DFT results

crystal	symmetry	system	expt.	functional	remark	result
Zr2Br3Cl5	P1	-	-	LDA	-	calculated electronic band gap 3.0 eV
Ni5CoFeMn	Pmm2, no. 25	-	-	PBE	-	net spin moment 1.3 μB per atom
RbMn7O12	Im-3	-	-	PBE+U	-	volume per atom 11 Å^3/atom
CrW3C2N2	Fmm2	+1.2% biaxial strain in the (001) plane	-	PBE	-	density of states within about 0.2 eV of the Fermi energy 0.408 states/eV per atom; strain energy per atom 7.713 meV/atom; average in-plane stress (tensile positive) 10.13 GPa
BiSbSe2Te	-	two-dimensional crystal	-	PBE	-	electron affinity 4.8 eV
Al3Au	I4/mmm, no. 139	-	-	PBEsol	-	density ρ 7.129 g cm⁻³; ⟨dNN⟩ 2.838 angstrom; unit-cell edge length a 4.014 angstrom; cell parameter along the c axis 8.035 angstrom; average of the 12 shortest interatomic distances from the Al site 2.839 angstrom
NaLiS2	P3m1	-	-	PBEsol	-	frequency of the lowest Γ-point optical mode (negative values denote imaginary frequencies) -48.93 1/cm
ordered Sc0.75In0.25N	Pmmm, no. 47	shear strain of +4.5% between the [100] and [010] directions	-	PBEsol0	-	calculated smallest direct gap 2.329 eV
Nb2Ti3N5	R-3m, no. 166	external pressure of 6 GPa	-	PET-OMat-S (machine-learned potential)	-	volume per atom 10 Å^3/atom
BiRuO3	R3c	-	-	PW91	-	calculated electronic band gap 0.0 eV
HfNbCr2Al2C2	P3m1	-	-	rSCAN	-	density of states within about 0.2 eV of the Fermi energy 0.466 states/eV per atom
MoWP2Cl2	P-6m2, no. 187	external pressure of 1.5 GPa	-	PBE+D3(BJ)	-	volume change -2.166 %
γ-silicon nitride	Fd-3m, no. 227	biaxially strained by +0.8% in the (001) plane	unstrained Si3N4 (c (cubic), Fd-3m): band gap 4.8 eV	HSE06@PBE	-	calculated smallest direct gap 4.590 eV
InGaBi2O6	P-6m2, no. 187	-	-	PBE0@PBE	-	calculated electronic band gap 3.0 eV
SnGe3Si2N8	Pm, no. 6	-	-	PBEsol	-	unit-cell edge length a 7.970 angstrom; lattice constant b 3.072 angstrom; cell parameter along the c axis 8.074 angstrom; density ρ 4.868 g cm⁻³; ⟨dNN⟩ 1.799 angstrom; lattice angle β of the conventional cell 119.4 degrees
Mn3FePd3Ni	Imm2	-3% uniaxial strain along [100]	-	PET-OMat-S (machine-learned potential)	not the ground state	strain energy per atom 3.701 meV/atom; σ_uniaxial (tensile > 0) -2.650 GPa
MoWS3Se	-	two-dimensional crystal	-	PET-OMat-S (machine-learned potential)	-	formation energy -0.8 eV atom⁻¹
gadolinium cuprate (Gd2CuO4)	I4/mmm, no. 139	-0.5% uniaxial strain parallel to [001]	-	PBE	-	mean transverse strain ε_trans 0.067 %
copper monoselenide (CuSe)	P6_3mc, no. 186	-	CuSe (P63/mmc): formation enthalpy -0.205 eV/atom (298 K)	rev-vdW-DF2	-	formation energy -0.1 eV atom⁻¹
NiPt2Si6	Immm, no. 71	-	-	SevenNet-l3i5 (machine-learned potential)	-	bulk modulus B0 156 GPa
SnCo2LuGe	I4mm, no. 107	-	-	PET-OMat-S (machine-learned potential)	without LO-TO splitting	ω_max(Γ) 298 1/cm
Si6C5Ge	P3m1, no. 156	-	-	rev-vdW-DF2	-	volume per atom 12 Å^3/atom
W3NbCN3	Cm, no. 8	-	-	MACE-MPA-0 (machine-learned potential)	-	Hill-averaged shear modulus GH 148.5 GPa; Young's modulus (Voigt–Reuss–Hill average) 393.7 GPa
galena (PbS)	Fm-3m	+0.75% biaxial strain in the (001) plane	-	PET-OMat-S (machine-learned potential)	-	strain energy per atom 1.185 meV/atom; average in-plane stress (tensile positive) 0.918 GPa
ordered HfS0.5Se1.5	C2, no. 5	-	HfS0.5Se1.5 (alloy, P-3m1): band gap 1.35 eV (300 K, optical absorption edge)	LAK	-	calculated electronic band gap 2.1 eV
CrWTaC	P-3m1, no. 164	+1.2% uniaxial strain parallel to [0001]	-	r2SCAN	-	density of states within about 0.2 eV of the Fermi energy 0.744 states/eV per atom
bismuth oxyselenide (Bi2O2Se)	I4/mmm, no. 139	external pressure of 4.5 GPa	Bi2O2Se (I4/mmm) at ambient pressure: hole mass 2.41 m_e (single crystal, longitudinal, ARPES)	PBE	-	hole effective mass mh* harmonically averaged over directions 0.495 m_e
CrTiO3	R3c, no. 161	-	-	SCAN	doubtful	largest atomic spin magnetic moment 2.490 μ_B
Pb4C3Ge	P-43m, no. 215	+1.5% strain along [110], no Poisson relaxation	-	PET-MAD-S 1.6 (machine-learned potential)	-	strain energy per atom 1.713 meV/atom; σ_uniaxial (tensile > 0) 1.659 GPa
Al3PAsSb	Cm	-	-	MACE-MPA-0 (machine-learned potential)	-	Hill-averaged shear modulus GH 34.42 GPa; Young's modulus (Voigt–Reuss–Hill average) 89.42 GPa
TiSi3O8	C2, no. 5	-	-	PBE	-	calculated electronic band gap 4.5 eV
rutile SnO2	P42/mnm	+1.5% uniaxial strain along [001]	-	LDA	-	hole effective mass mh* harmonically averaged over directions 1.366 m_e; strain energy per atom 2.476 meV/atom; σ_uniaxial (tensile > 0) 4.302 GPa